Simulation summary

At the DFT (r2SCAN) level, Zn3S2Se (space group Cm) (-0.8% uniaxial strain along [100]) shows a volume of 20.5 Å³/atom.

At the GW (G0W0 from PBE) level, AlCoMnTa (space group F-43m) (remark: doubtful: the step to a band edge, which was taken from another method's bands, may not hold here) shows a theoretical band gap of 0.21 eV.

At the PBE+D3(BJ) level, AlGaZnO4 (space group Imma) (+2.4% biaxial strain in the (001) plane, other dimensions held) shows an electron effective mass of 0.27 m_e.

According to PET-MAD-S 1.6+D3(BJ) (machine-learned potential), CdK4As2 (space group R-3m) (remark: without LO-TO splitting) has a highest zone-center phonon of 262 cm-1.

At the PBEsol+D3(BJ) level, Sr3Hg3As2P (space group P-6) (remark: doubtful: it includes the strain energy of another functional's geometry) shows a formation energy of -0.69 eV/atom.

According to DFT (PBE), PdAuAgSn (space group R-3m) (at 5 GPa) has a lattice constant a of 4.636 Å, a lattice constant c of 22.82 Å, a density of 12.43 g/cm³, a mean distance to the nearest neighbour of 2.831 Å and a mean distance from the Sn site to its 8 nearest neighbours of 2.843 Å.

At the DFT (PBE) level, Li2PbNP (space group P4/mmm) (remark: without LO-TO splitting) shows a highest zone-center phonon of 583 cm-1.

At the DFT (PBE) level, a 2D sheet of CdSnSSe (on the lattice of SnGeSSe) (remark: doubtful) shows an ionization potential of 4.09 eV.

According to DFT (PBE), NiSnPF (space group P4/mmm) (at 4 GPa) has a density of states within about 0.2 eV of the Fermi level of 0.968 states/eV per atom, a mean Fermi velocity of 2.455 10⁵ m/s, a spin polarisation near the Fermi level of -78.93 % and a largest spin moment on one atom of 0.682 μB.

At the DFT (PBEsol) level, tetragonal lead titanate (remark: without LO-TO splitting) shows a highest zone-center phonon of 659 cm-1. When PbTiO3 (P4mm) is measured, the highest zone-centre phonon is 626.8 cm⁻¹ (tetragonal perovskite, ceramic, 300 K, unpolarised Raman).

According to GW (G0W0 from PBE), NaCsS (space group P4/nmm) has a theoretical smallest direct gap of 3.888 eV.

According to DFT (PBE), a 2D sheet of tantalum disulfide (TaS2) has a lattice constant a of 3.340 Å, a mean distance to the nearest neighbour of 2.483 Å and a height between the outermost atoms of 3.127 Å.

At the DFT (PBEsol) level, Mn3O4 (space group I41/amd) (+1% biaxial strain in the (100) plane) (remark: not the ground state) shows a density of states within about 0.4 eV of the Fermi level of 0.256 states/eV per atom, a spin polarisation near the Fermi level of 45.61 %, a largest spin moment on one atom of 3.800 μB, an energy relative to the unstrained cell of 1.469 meV/atom and a mean in-plane stress, positive in tension of 2.291 GPa. Measurements on unstrained Mn3O4 (hausmannite, I41/amd) find an ordered moment of 3.78 μB (for Mn, 29 K, tetrahedral A site).

According to PET-OMat-S (machine-learned potential), IrPd3 (space group P-6m2) (at 6 GPa) has a volume of 14.6 Å³/atom.

According to MACE-MPA-0+D3(BJ) (machine-learned potential), Sc2LuYO6 (space group I-42m) has a volume of 12.2 Å³/atom.

According to DFT (PBE), a sheet of In2TaNbP4Br4 has a theoretical smallest direct gap of 0.445 eV.

According to DFT (PBE), zinc metastannate (ZnSnO3) (space group C2/m) (remark: doubtful) has a hole mass (harmonic mean over directions) of 3.106 m_e.

According to r²SCAN+rVV10, ordered In0.5Al0.5P (space group P-4m2) (-0.5% uniaxial strain along [001]) has a volume of 22.7 Å³/atom.

According to PET-OMat-S+D3(BJ) (machine-learned potential), ordered W0.25Mo0.75S2 (space group Imm2) has a bulk modulus of 60 GPa.

According to PET-OMat-S (machine-learned potential), AlIn3O6 (space group R3) (-1.6% biaxial strain in the (0001) plane) has an energy relative to the unstrained cell of 6.873 meV/atom and a mean in-plane stress, positive in tension of -5.659 GPa.

According to optB88-vdW, Al2LuYO6 (space group P-3m1) (-2.4% biaxial strain in the (0001) plane) has a theoretical smallest direct gap of 4.258 eV.

At the SevenNet-0 (machine-learned potential) level, SnTeO4 (space group Cmmm) shows a lowest optical phonon at the zone centre (negative if imaginary) of -127.8 cm⁻¹.

According to DFT (PBE), TaCrN2 (space group P4/mmm) (spins ferromagnetic) has a density of states within about 0.4 eV of the Fermi level of 0.439 states/eV per atom, a spin polarisation near the Fermi level of 4.56 % and a largest spin moment on one atom of 2.502 μB.

According to DFT (PBE), zinc-blende ZnS (space group F-43m) (-1% uniaxial strain along [110]) has an energy relative to the unstrained cell of 0.646 meV/atom and a uniaxial stress, positive in tension of -0.916 GPa.

At the LAK level, CoCuSr2O6 (space group P4/mmm) shows a theoretical band gap of 0.00 eV.

According to SCAN, Al6Ti2Mo (space group C222) has a density of states within about 0.2 eV of the Fermi level of 0.869 states/eV per atom.

According to PET-OMat-S (machine-learned potential), ordered Sn0.5Si0.5C4 (space group Cm) has a lowest optical phonon at the zone centre (negative if imaginary) of 158.8 cm⁻¹.

According to HSEsol, ordered In0.5Ga0.5Se (space group P-6m2) has a theoretical smallest direct gap of 1.057 eV.

At the DFT (r2SCAN) level, ordered Ge0.5Si0.5O2 (space group F-43m) (on the lattice of SnSiO4) (remark: doubtful) shows a hole mass (harmonic mean over directions) of 1.865 m_e.

According to RPBE, rock-salt tantalum carbide (space group Fm-3m) (at 3 GPa) has a density of states within about 0.2 eV of the Fermi level of 0.318 states/eV per atom and a mean Fermi velocity of 9.532 10⁵ m/s.

At the DFT (PBEsol) level, SnGeSi2O8 (space group C2/m) shows a theoretical smallest direct gap of 2.532 eV.

According to DFT-LDA, Al2YLaO6 (space group R32) (+3.6% uniaxial strain along [11-20]) (remark: doubtful: the cells may differ in a second way, such as a distortion that only some of them made, so their differences needn't come from the stated change) has a hole mass (harmonic mean over directions) of 1.052 m_e.